Computed values

LaRu2Si2 [I4/mmm] / PBE / mean atomic volume 18.1 Å3/atom
rhombohedral In2PAs [R-3m] / GFN1-xTB (tight binding) / mean atomic volume 19.6 Å3/atom
cubic Laves phase YAl2 / r2SCAN / mean atomic volume 20.2 Å3/atom
cubic Laves phase YIr2 / r2SCAN / mean atomic volume 17.9 Å3/atom; vs experiment: volume 17.58 Å³/atom (diffraction)
rock-salt LaS [Fm-3m], at 2 GPa / r2SCAN / mean atomic volume 24.9 Å3/atom; vs experiment: LaS (Fm-3m) at ambient pressure: volume 24.24 Å³/atom (diffraction)
tetragonal Ge2Si [I41/amd], +2% biaxial strain in the (001) plane / Tersoff (force field) / mean atomic volume 22.2 Å3/atom
tetragonal yttrium ruthenium silicide (YRu2Si2) [I4/mmm] / PBEsol / mean atomic volume 16.3 Å3/atom
hexagonal lanthanum gold germanide (LaAuGe) [P63mc] / PBE / mean atomic volume 24.1 Å3/atom; vs experiment: volume 23.45 Å³/atom (diffraction)